- NaLiS$_{2}$ (No. 156), ε$_{biax}$ = +1.5% in the (0001) plane, all other strains zero: DFT-PBE CBM effective mass 0.51 m_0
- Sc$_{3}$Zn$_{2}$CdGa$_{3}$O$_{12}$ (No. 8), -1% uniaxial strain parallel to [010]: DFT-PBEsol computed lowest direct bandgap 2.142 eV
- HfSe$_{2}$, 2D slab: DFT-PBEsol (remark: without LO-TO splitting) highest Γ-point phonon frequency 227 1/cm
- Ca$_{2}$HfZrO$_{6}$ (No. 123): DFT-r2SCAN CBM effective mass 0.53 m_0
- 1T-IrTe$_{2}$: optB88-vdW lowest ω$_{opt}$(Γ) (< 0 if imaginary) 111.2 1/cm
- VRuSi (No. 216), in the VNiSi lattice: DFT (LDA) electronic DOS in a window of about ±0.2 eV centered on the Fermi energy 1.302 states/eV per atom, average band velocity magnitude at E$_{F}$ 2.653 10⁵ m/s
- Zr$_{5}$Al$_{2}$C$_{3}$ (No. 166), ε$_{biax}$ = +1.6% in the (11$\bar{2}$0) plane, all other strains zero: DFT-PBEsol nearest-neighbor distance averaged over all atoms 2.441 Å, min. C–1NN distance 2.247 Å, largest C–ligand distance in the first coordination shell 2.397 Å
- HfGeSi$_{4}$N$_{8}$ (No. 6), ε$_{biax}$ = +2.4% in the (001) plane, all other strains zero: DFT-PBEsol nearest-neighbor distance averaged over all atoms 1.782 Å, min. Hf–1NN distance 1.965 Å, largest Hf–ligand distance in the first coordination shell 2.039 Å
- Y$_{3}$Sc$_{2}$InN$_{6}$ (No. 8), (010) plane strained biaxially by -1.5%: DFT (LDA) direction-averaged hole mass m$_{h}$ (harmonic mean) 0.549 m_0
- MnZnH$_{4}$ (No. 65): DFT-PBE average volume per atom 8 Å^3/atom
- Y$_{3}$InN$_{4}$ (No. 139): PET-OMAD-S (machine-learned potential) average volume per atom 14 Å^3/atom
- YAl$_{2}$InN$_{4}$ (No. 65): DFT-PBE CBM effective mass 0.15 m_0
- VSn2PtS8, sheet: DFT (LDA) work function φ 6.1 eV
- Ge$_{2}$Si$_{3}$ (No. 160): PET-OMat-S (machine-learned potential) average volume per atom 22 Å^3/atom
- tetragonal HfO$_{2}$: revPBE relative energy E$_{rel}$ (reference: Pbca structure) 48.61 meV/atom
- PbCd$_{4}$S$_{5}$ (No. 139): SCAN (remark: doubtful: it includes the strain energy of another functional's geometry) formation enthalpy -0.6 eV per atom
- Mn3Co3Pt2 (P4mm), +1% biaxial strain in the (001) plane: DFT-PBEsol (remark: not the ground state) electronic DOS in a window of about ±0.2 eV centered on the Fermi energy 0.986 states/eV per atom, spin polarisation of the electronic states near the Fermi level -35.46 %, largest atomic spin magnetic moment 3.470 μ_B
- hexagonal WC, sheared by +2.4% between the [1$\bar{1}$00] and [11$\bar{2}$0] axes: WC+SOC electronic DOS in a window of about ±0.2 eV centered on the Fermi energy 0.155 states/eV per atom, average band velocity magnitude at E$_{F}$ 4.847 10⁵ m/s
- LuIn3 (Pm-3m): WC (remark: doubtful) average band velocity magnitude at E$_{F}$ 7.318 10⁵ m/s
- zinc-blende CdS, -1.5% uniaxial strain parallel to [001]: PBEsol+D3(BJ) strain energy 0.428 meV/atom, σ (uniaxial, tension positive) -0.368 GPa
- AlCu (No. 166): DFT-PBEsol electronic DOS in a window of about ±0.2 eV centered on the Fermi energy 0.308 states/eV per atom, average band velocity magnitude at E$_{F}$ 9.604 10⁵ m/s
- La$_{3}$YO$_{6}$ (No. 8), (001) plane strained biaxially by -1%: DFT-PBEsol strain energy 2.540 meV/atom, average of the two in-plane principal stresses (tension taken as positive) -2.484 GPa
- Co$_{9}$PtNi$_{2}$ (No. 123): DFT-PBEsol unit-cell parameter a 3.520 Å, lattice constant c 10.47 Å, D$_{calc}$ 10.79 g/cm³, nearest-neighbor distance averaged over all atoms 2.447 Å, min. Ni–1NN distance 2.441 Å, largest Ni–ligand distance in the first coordination shell 2.489 Å
- t-ZrO$_{2}$, +2.4% uniaxial strain parallel to [001]: RPBE average volume per atom 12 Å^3/atom [observed: unstrained ZrO2 (P42/nmc): volume = 11.16 Å³/atom (diffraction)]